Calculated properties

| crystal | symmetry | case | method | remark | result | experiment |
|---|---|---|---|---|---|---|
| TiRuAl2 | F-43m | - | PET-OMAD-S (machine-learned potential) | - | frequency of the lowest Γ-point optical mode (negative values denote imaginary frequencies) 162.6 cm-1 | - |
| Cd2Ge2PAs3 | C2 | - | BLYP | - | calculated energy gap 0.00 eV | - |
| LiRh2Ga | #225 | - | PET-OMat-S (machine-learned potential) | - | atomic volume 13.2 A^3/atom | - |
| Pb3SnSe3Te | #160 | - | MACE-MPA-0 (machine-learned potential) | - | Hill-averaged shear modulus GH 20.94 GPa; VRH Young's modulus 53.94 GPa; elastic constant C11 69.91 GPa; elastic constant C12 25.13 GPa; elastic constant C13 33.73 GPa; elastic constant C33 57.33 GPa | - |
| CdHgZnS3 | #8 | - | r2SCAN meta-GGA | - | avg. NN distance at the S site (4 neighbors) 2.483 Å | - |
| Zr2VGa3 | #166 | - | HSE06 hybrid DFT | without LO-TO splitting | highest phonon wavenumber at q = 0 (without LO–TO splitting) 368 cm-1 | - |
| ScNi2Si2 | #69 | - | DFT (PBEsol) | - | Debye temperature derived from elastic moduli 491.8 K | - |
| ScCo2Cd | #12 | - | DFT (PBEsol) | - | average DOS within approximately ±0.4 eV of the Fermi level 1.083 states/eV per atom; spin polarisation near the Fermi level -52.68 %; max. Γ phonon freq. (computed cell) 258.3 cm-1; maximum site-projected spin moment 0.478 μB | - |
| OsRuFe2P8 | #12 | - | DFT-LDA | doubtful: it includes the strain energy of another functional's geometry | ΔH_mix relative to RuFeP4 (P2/m) and OsFeP4 (P2/m) -0.758 meV/atom | - |
| BaPb4SnS6 | #12 | - | DFT (PBEsol) | doubtful | average high-frequency dielectric constant 14.42; zero-frequency electronic refractive index (directional average) 3.797 | - |
| TiIrCo2 | #123 | - | DFT (PBEsol) | - | atomic volume 12.1 A^3/atom | - |
| Al4TeSeS2 | #160 | under 4 GPa | r²SCAN+rVV10+SOC | - | atomic volume 22.6 A^3/atom | - |
| Ga3Al2P2Sb3 | #160 | - | r²SCAN+D3(BJ) | doubtful | average electron effective mass 0.43 mₑ | - |
| BaNiO3 | #186 | uniaxially strained by -3% along [11-20] | PET-OMat-S (machine-learned potential) | - | energy difference ΔE with respect to the unstrained lattice 5.593 meV/atom; tension-positive uniaxial stress -4.505 GPa | - |
| tetragonal PbTiO3 | P4mm | -2% uniaxial strain along [100] | DFT (PBEsol) | - | atomic volume 12.9 A^3/atom | unstrained PbTiO3 (P4mm): volume 12.68 Å³/atom (298 K, diffraction) |
| SrCoCu2O4 | #123 | - | DFT (PBEsol) | - | average DOS within approximately ±0.4 eV of the Fermi level 0.536 states/eV per atom; spin polarisation near the Fermi level -71.47 %; max. Γ phonon freq. (computed cell) 591.5 cm-1; maximum site-projected spin moment 1.278 μB | - |
| Al4PAs2Sb | P-42m | - | DFT-LDA | - | atomic volume 23.2 A^3/atom | - |
| ZrTiNSe | R3m | on the lattice of ZrTiCSe | r2SCAN meta-GGA | - | electron-phonon resistivity at 300 K 46.0 μΩ cm | - |
| GaAl2N2Sb | I-4m2 | - | r2SCAN meta-GGA | - | enthalpy of formation -0.37 eV atom⁻¹ | - |
| CsRbOsO2F4 | Cm | +1.5% biaxial strain in the (001) plane | r2SCAN meta-GGA | without LO-TO splitting | highest phonon wavenumber at q = 0 (without LO–TO splitting) 950 cm-1 | - |
| BaRuAs | P4/nmm | - | r2SCAN meta-GGA | - | c-axis resistivity–mean free path product 46.39 10⁻¹⁶ Ω m² | - |
| Ta4AuC2S | #187 | - | r2SCAN meta-GGA | - | enthalpy of formation -0.69 eV atom⁻¹ | - |
| KMgCuS2 | #13 | applied [001]–[010] shear of +4.5% | r2SCAN meta-GGA | without LO-TO splitting | highest phonon wavenumber at q = 0 (without LO–TO splitting) 415 cm-1 | - |
| WNi3Ga2 | #123 | - | r2SCAN meta-GGA | - | c-axis resistivity–mean free path product 13.27 10⁻¹⁶ Ω m² | - |